Calculated properties

Ag substituting for In (next to 11 Au and 1 In) in Au8In3 (C2/m) (1 in 9) was studied in HSE12, where its mean density of states in a window of roughly ±0.4 eV centred on EF equals 0.222 states/eV per atom.
Co substituting for Ir (site 2 of 3) in Sc3Ir2Ni (P-3m1) (1 in 12) was studied in DFT (r2SCAN), where its mean density of states in a window of roughly ±0.4 eV centred on EF equals 0.483 states/eV per atom.
Within DFT-PBEsol, Si2GeSn (Pmm2) is found to have a mean density of states in a window of roughly ±0.4 eV centred on EF of 0.133 states/eV per atom.
A substitutional La impurity at the Y site (LaY) (5-fold site) in Y5Co2Si (Fmmm, #69) (1 in 20) was studied in hybrid DFT (HSE06), where its mean density of states in a window of roughly ±0.4 eV centred on EF equals 0.606 states/eV per atom.
CaPd2In7 (I4/mmm, #139) was studied in hybrid DFT (HSE06), where its mean density of states in a window of roughly ±0.4 eV centred on EF equals 0.310 states/eV per atom.
Within OFR2, a substitutional Sc impurity at the La site (ScLa) in orthorhombic LaTiO3 (1 in 8) is found to have a mean density of states in a window of roughly ±0.4 eV centred on EF of 0.535 states/eV per atom.
Sr2MgAg3Bi4 (P-4m2, #115) was studied in TASK, where its mean density of states in a window of roughly ±0.4 eV centred on EF equals 0.108 states/eV per atom.
Nb2Pt3S6Se4 (P3m1, #156) was studied in vdW-DF3-opt2, where its mean density of states in a window of roughly ±0.4 eV centred on EF equals 0.318 states/eV per atom.
Within DFT (r2SCAN), a substitutional Cd impurity at the Sn site (CdSn) in α-SnO (1 in 16) is found to have a mean density of states in a window of roughly ±0.4 eV centred on EF of 0.039 states/eV per atom.
W3P2N (P-62c, #190) was studied in vdW-DF2, where its mean density of states in a window of roughly ±0.4 eV centred on EF equals 0.495 states/eV per atom.
Within WC, a substitutional Pt impurity at the Rh site (PtRh) in CrRh2Sn (P4/mmm, #123) (1 in 16) is found to have a mean density of states in a window of roughly ±0.4 eV centred on EF of 0.706 states/eV per atom, a spin polarization P close to the Fermi level of 51.98 %, a total magnetization of the cell of 28.8 μ_B and a largest atomic spin magnetic moment of 3.143 μ_B.
Within hybrid DFT (HSE06), Ba2TiRuO6 (Cmmm, #65) is found to have a mean density of states in a window of roughly ±0.4 eV centred on EF of 0.093 states/eV per atom, a spin polarization P close to the Fermi level of -99.98 % and a largest atomic spin magnetic moment of 1.272 μ_B.
Pb substituting for Ga in LaGa2 (Fd-3m) (6.25% Pb) was studied in DFT-PBEsol, where its mean density of states in a window of roughly ±0.4 eV centred on EF equals 0.618 states/eV per atom.
Within r²SCAN+SOC, a neutral Ta-site vacancy (VTa) (5-fold site) in Ta2TiC2Si (I4mm, #107) (30-atom cell) is found to have a mean density of states in a window of roughly ±0.4 eV centred on EF of 0.357 states/eV per atom.
HfZr4C2N3 (I4mm, #107) was studied in DFT-PBEsol, where its mean density of states in a window of roughly ±0.4 eV centred on EF equals 0.264 states/eV per atom.
A substitutional Ni impurity at the Pt site (NiPt) (11-fold site) in HfPt5Al (P4/mmm, #123) (1 in 20) was studied in DFT (LDA), where its mean density of states in a window of roughly ±0.4 eV centred on EF equals 0.396 states/eV per atom.
Within DFT (r2SCAN), Mn3Ge (Fm-3m, #225) (remark: doubtful: the cells may be in different spin or electronic states, so their differences needn't come from the stated change) is found to have a mean density of states in a window of roughly ±0.4 eV centred on EF of 0.582 states/eV per atom, a spin polarization P close to the Fermi level of 33.44 % and a largest atomic spin magnetic moment of 3.316 μ_B. In experiments on Mn3Ge (hexagonal, breathing kagome, P63/mmc), the ordered moment is 2.2 μB (for Mn, 10 K, polarized neutron diffraction).
Within optPBE-vdW, a substitutional Zn impurity at the Si site (ZnSi) (site 3 of 3) in Y2Ir3Si5 (C2/c, #15) (1 in 20) is found to have a mean density of states in a window of roughly ±0.4 eV centred on EF of 0.332 states/eV per atom.
MnFe5CoNi (Immm) was studied in DFT-PBEsol, where its mean density of states in a window of roughly ±0.4 eV centred on EF equals 1.169 states/eV per atom, its spin polarization P close to the Fermi level equals -2.39 % and its largest atomic spin magnetic moment equals 2.466 μ_B.
Within DFT-PBEsol, WPt3 (P6_3/mmc, #194) is found to have a mean density of states in a window of roughly ±0.4 eV centred on EF of 0.614 states/eV per atom.
Within MS-PBEl, Sr2ScCuO6 (Fm-3m, #225) is found to have a mean density of states in a window of roughly ±0.4 eV centred on EF of 0.434 states/eV per atom.
Within DFT (r2SCAN), Ga substituting for In (next to 3 Ag and 9 In) in Ag3In4Sn (P3m1) (1 in 16) (remark: doubtful) is found to have a mean density of states in a window of roughly ±0.4 eV centred on EF of 0.357 states/eV per atom.
Within DFT (r2SCAN), a substitutional Si impurity at the Al site (SiAl) (site 3 of 3) in La2Au3Al4Ge (C222, #21) (1 in 12) is found to have a mean density of states in a window of roughly ±0.4 eV centred on EF of 0.360 states/eV per atom.
A substitutional P impurity at the C site (PC) in a sheet of Nb2CSe2 (1 in 9) was studied in HISS (remark: doubtful: the cells may differ in a second way, such as a distortion that only some of them made, so their differences needn't come from the stated change), where its mean density of states in a window of roughly ±0.4 eV centred on EF equals 0.129 states/eV per atom.